monoclinic Ge8S3Se4Te (space group Cm) by hybrid DFT (HSE06) -> calculated maximum gap around the Fermi energy 0.365 eV, calculated electronic gap between occupied and empty levels 0.365 eV
Mg2CdZnS4 (space group P3m1), neutral Mg interstitial, 48-atom cell by DFT (r2SCAN) -> calculated maximum gap around the Fermi energy 1.487 eV, calculated electronic gap between occupied and empty levels 1.487 eV
sinoite (Si2N2O), platinum atom occupying a silicon lattice site, 1 of 16 replaced by GAM -> calculated maximum gap around the Fermi energy 2.446 eV, calculated electronic gap between occupied and empty levels 0.722 eV
Sr4PbO5 (space group I4), neutral O vacancy (5-fold site), 40-atom cell by HSE12 -> calculated maximum gap around the Fermi energy 2.350 eV, calculated electronic gap between occupied and empty levels 2.350 eV
geikielite (MgTiO3) (space group R-3), Fe substituting for Mg, 1 in 8 by hybrid DFT (HSE06) (remark: doubtful) -> calculated maximum gap around the Fermi energy 2.404 eV; vs experiment: undoped MgTiO3 (R-3): band gap 3.7 eV (298 K)
tetragonal CdCu2O4 (space group I4_1/a) by OFR2 -> calculated maximum gap around the Fermi energy 0.418 eV, calculated electronic gap between occupied and empty levels 0.418 eV
Ge2SeTe, Br substituting for Se in a sheet, under +0.75% of biaxial strain in its plane, 25% Br by TASK -> calculated maximum gap around the Fermi energy 0.624 eV, calculated electronic gap between occupied and empty levels 0.000 eV
cubic NbTa3K4O12 (space group Im-3m), vanadium atom occupying a tantalum lattice site, 1 of 6 replaced by hybrid DFT (HSE06) -> calculated maximum gap around the Fermi energy 3.486 eV, calculated electronic gap between occupied and empty levels 3.486 eV
Na4Ag2PSb (space group Amm2) by r2SCAN+SOC -> calculated maximum gap around the Fermi energy 0.896 eV, calculated electronic gap between occupied and empty levels 0.896 eV
rhombohedral TlYNa2Br6 (space group R3), neutral yttrium antisite on the sodium site (site 2 of 2), cell size N_atoms = 40 by DFT (LDA) -> calculated maximum gap around the Fermi energy 3.452 eV, calculated electronic gap between occupied and empty levels 0.168 eV
triclinic Pb5MgS2Se4 (space group P-1) by DD-r2SCANH -> calculated maximum gap around the Fermi energy 1.186 eV, calculated electronic gap between occupied and empty levels 1.186 eV
GaSF, sheet by r2SCAN+D4 -> calculated maximum gap around the Fermi energy 4.129 eV, calculated electronic gap between occupied and empty levels 4.129 eV
Cu2ZnGeS2Se2 (space group Fmm2) by hybrid DFT (HSE06) -> calculated maximum gap around the Fermi energy 1.151 eV, calculated electronic gap between occupied and empty levels 1.151 eV; vs experiment: Cu2ZnGeS2Se2 (alloy, I-4): band gap 1.69 eV (film, external quantum efficiency edge)
MgLa2GeO6 (space group R-3), In substituting for Mg, 1 in 4 by DFT (PBEsol) -> calculated maximum gap around the Fermi energy 3.661 eV, calculated electronic gap between occupied and empty levels 0.000 eV
Re2SSe3 (space group P-1), P substituting for Se (site 2 of 3), 1 in 18 by MS-B86bl -> calculated maximum gap around the Fermi energy 0.463 eV, calculated electronic gap between occupied and empty levels 0.463 eV
rhombohedral GaIn6P3As4 (space group R3m) by r2SCANh -> calculated maximum gap around the Fermi energy 0.820 eV, calculated electronic gap between occupied and empty levels 0.820 eV
monoclinic Al3Ga2InSb6 (space group Pm), neutral gallium antisite on the aluminum site (site 3 of 3), cell size N_atoms = 48 by DFT (PBEsol) -> calculated maximum gap around the Fermi energy 0.496 eV, calculated electronic gap between occupied and empty levels 0.496 eV
monoclinic CuTl2AsO4 (space group P2_1), neutral thallium-site vacancy (4-fold site), cell size N_atoms = 32 by DD-RSH-CAM (remark: doubtful) -> calculated maximum gap around the Fermi energy 1.994 eV
monoclinic RbGeFBr2 (space group P2_1/m), neutral fluorine-site vacancy, cell size N_atoms = 40 by DFT (LDA) (remark: doubtful) -> calculated maximum gap around the Fermi energy 2.246 eV
trigonal Al4GaBN6 (space group P3), oxygen atom occupying a nitrogen lattice site (site 1 of 4), 1 of 18 replaced by DD-r2SCANH -> calculated maximum gap around the Fermi energy 3.799 eV, calculated electronic gap between occupied and empty levels 1.960 eV, total spin magnetic moment of the cell 1 μ_B, largest on-site spin moment 0.234 μ_B
alpha-Zn3P2 (space group P42/nmc), W substituting for Zn (site 1 of 3), 1 in 24 by hybrid DFT (HSE06) -> calculated maximum gap around the Fermi energy 0.245 eV, calculated electronic gap between occupied and empty levels 0.245 eV; vs experiment: undoped Zn3P2 (tetragonal, P42/nmc): band gap 1.5 eV (direct)
La2O3 (space group C2/m), N substituting for O (6-fold site), under -1% of biaxial strain in the (11-20) plane, 1 in 18 by HSE06@PBE -> calculated maximum gap around the Fermi energy 2.283 eV, largest on-site spin moment 0.271 μ_B; vs experiment: undoped La2O3 (P-3m1): band gap 5.4 eV
Mg4Cd4Zn8AsTe15 (space group Cm) by hybrid DFT (HSE06) -> calculated maximum gap around the Fermi energy 1.990 eV, calculated electronic gap between occupied and empty levels 0.000 eV
cubic Ni2SiO4 (space group Fd-3m), titanium atom occupying a silicon lattice site, 1 of 4 replaced by DD-r2SCANH -> calculated maximum gap around the Fermi energy 4.588 eV, calculated electronic gap between occupied and empty levels 4.588 eV, total spin magnetic moment of the cell 16 μ_B, largest on-site spin moment 1.725 μ_B
monoclinic Al8PAs5Sb2 (space group Pm), neutral aluminum self-interstitial, cell size N_atoms = 48 by DFT (PBEsol) -> calculated maximum gap around the Fermi energy 0.488 eV, calculated electronic gap between occupied and empty levels 0.000 eV
Bi2Sc2Sb2Te9, neutral antimony antisite on the tellurium site (site 8 of 9) in a sheet, cell size N_atoms = 30 by hybrid DFT (HSE06) -> calculated maximum gap around the Fermi energy 1.254 eV, calculated electronic gap between occupied and empty levels 0.000 eV
triclinic Sn4GeS4Se6 (space group P1), aluminum atom occupying a tin lattice site (site 4 of 4), 1 of 8 replaced by HSE06+D3(BJ) -> calculated maximum gap around the Fermi energy 0.865 eV, calculated electronic gap between occupied and empty levels 0.000 eV
monoclinic ScSb3Se3Te3 (space group Cm), bismuth atom occupying an antimony lattice site (site 2 of 3), 1 of 9 replaced by DD-RSH-CAM -> calculated maximum gap around the Fermi energy 0.661 eV, calculated electronic gap between occupied and empty levels 0.661 eV
rock-salt PbS, magnesium atom occupying a lead lattice site, 1 of 16 replaced by hybrid DFT (HSE06) -> calculated maximum gap around the Fermi energy 0.838 eV, calculated electronic gap between occupied and empty levels 0.838 eV; vs experiment: undoped PbS (cubic, Fm-3m): band gap 0.41 eV (298 K)
tetragonal CaSr2SbBr3 (space group P4/mmm), neutral strontium antisite on the calcium site, cell size N_atoms = 28 by hybrid DFT (HSE06) -> calculated maximum gap around the Fermi energy 2.236 eV, calculated electronic gap between occupied and empty levels 2.236 eV
hexagonal TiBaO3 (space group P6_3/mmc), sodium atom occupying a barium lattice site (site 1 of 2), 1 of 6 replaced by HISS (remark: doubtful) -> calculated maximum gap around the Fermi energy 2.814 eV; vs experiment: TiBaO3 (perovskite): band gap 3.2 eV (approximate, undoped)
triclinic W3Mg6O14N (space group P1), far configuration by PBE0 -> calculated maximum gap around the Fermi energy 3.572 eV, calculated electronic gap between occupied and empty levels 3.572 eV, total spin magnetic moment of the cell 2 μ_B, largest on-site spin moment 0.683 μ_B